hybrid DFT (HSE06) predicts that K2AgTaS4 (Fddd) has a calculated smallest direct gap of 3.41 eV.
r2SCAN, intrinsic part, bands filled at 300 K gives Ni2Sb3Te (Pm) a collinear spin Hall conductivity from r2SCAN with spins parallel to the spin current of 220 ħ/e S/cm and an intrinsic spin Hall conductivity calculated with r²SCAN of 143 ħ/e S/cm.
r2SCAN+rVV10 predicts that KScW2O8 (potassium scandium double tungstate) (P-3m1) has a calculated band gap of 4.60 eV.
r2SCAN+rVV10 gives zinc-blende indium monobismuthide a net spin moment of 0.00 Bohr magnetons per atom.
DFT (r2SCAN) gives the (010) surface of Pd5Al3 (Pbam) a surface formation energy of 1.76 J/m^2.
derived from AMSET without the carriers' screening of phonons (r2SCAN's bands fitted to HSE06's, with spin-orbit coupling), and from the phonons' Boltzmann equation (r2SCAN) gives La(CN2)Br (P21/m) a peak n-type ZT at 900 K with the lattice thermal conductivity scaled from 300 K of 0.245.
DFT (r2SCAN) predicts that Ho3Co2Ge4 (C2/m) has a volume per atom of 18.4 Å³ per atom.
DFT (r2SCAN) gives NdGeF (Cmcm) a B_0 of 95 GPa.
DFT (r2SCAN) predicts that Sc2RuIn (Fm-3m) has a volume per atom of 19.0 Å³ per atom. When Sc2RuIn (P4/mmm) is measured, the volume is 19.23 Å³/atom (293 K, diffraction).
DD-RSH-CAM with spin-orbit coupling gives Ca2BiF (P21/c) a calculated E_g^dir − E_g (DD-RSH-CAM) of 0.00 eV.
DFT (r2SCAN) gives Sc2Co3Ga5 (Ibam) a ΔE_f of -0.42 eV per atom.
Boltzmann equation in r2SCAN+rVV10 gives Tl2Hg3Te4 (C2/c) an average phonon broadening relative to mode frequency at 300 K from the BTE with the r2SCAN functional of 8.83 %.
DFT (r2SCAN) gives Zr (Fm-3m) a shear modulus μ of 33 GPa and a Young modulus of 89 GPa. In experiments on Zr (hexagonal, P63/mmc), the shear modulus is 33 GPa and the Young's modulus is 94.5 GPa (298 K).
hybrid DFT (HSE06) gives Cd2ZnS3 (Imm2) a calculated smallest direct gap of 2.40 eV and a calculated energy gap including spin-orbit interaction of 2.39 eV.
r2SCANh predicts that Mg3Fe3(PO4)4 (P1) has a max. atomic moment of 3.36 μB, a net magnetization of 0.00 T and an energy of the lowest non-ferromagnetic order relative to the ferromagnetic state of -2 meV per magnetic atom.
r2SCAN, quasi-harmonic to first order gives orthorhombic indium orthovanadate a direction-averaged linear expansion coefficient α_L(300 K) computed with the r2SCAN functional of 4.8 10⁻⁶/K, a r²SCAN mean coefficient of linear thermal expansion (CLTE) between 300 and 1000 K of 6.0 10⁻⁶/K, a thermodynamic Gruneisen parameter γ_th at T = 300 K from the r2SCAN meta-GGA of 0.52 and a r2SCAN thermal pressure coefficient at 300 K of 1.15 MPa/K.